* scheelite-type lanthanum orthoarsenate: DFT-r2SCAN B0 137 GPa
* Sc3Zr2Ag (No. 123): DFT-r2SCAN B0 74 GPa
* YWO4 (No. 65): r2SCAN+U B0 195 GPa
* CuInSeS (No. 160): DFT-r2SCAN B0 64 GPa
* KFe2As2 (No. 139): DFT-r2SCAN B0 36 GPa; vs observed: bulk modulus 40 GPa (tetragonal ThCr2Si2-type, powder, 300 K, high-pressure synchrotron XRD)
* Mg2Cu3Si (R-3m): DFT-r2SCAN B0 111 GPa
* MgGaRhO4 (No. 91): DFT-r2SCAN B0 201 GPa
* C9H10N3O9Sm (No. 2): r2SCAN+rVV10 B0 24 GPa
* La3Ni2P2N3 (No. 139): DFT-r2SCAN B0 152 GPa
* Tutton salt Tl2Mn(SO4)2·6H2O: r2SCAN+U+rVV10 B0 30 GPa
* Sc4GaSe2S (P2/m): DFT-r2SCAN B0 83 GPa
* Y3RuAl3Si2 (No. 189): DFT-r2SCAN B0 100 GPa